Calculated properties

Compound, Space group, System, Method, Result, lab value
CoCaSi2O6, C2/c, uniaxially strained by -2% along [010], DFT-PBEsol, "largest spin moment on one atom 2.601 μB; energy relative to the unstrained cell 1.897 meV/atom; uniaxial stress, positive in tension -2.514 GPa", "CoCaSi2O6 (C2/c): ordered moment 3.3 μB (for Co, give or take 0.15, by neutron diffraction, on a powder)"
double perovskite FeCrBi2O6, -, -, DFT-r2SCAN, largest spin moment on one atom 4.080 μB, -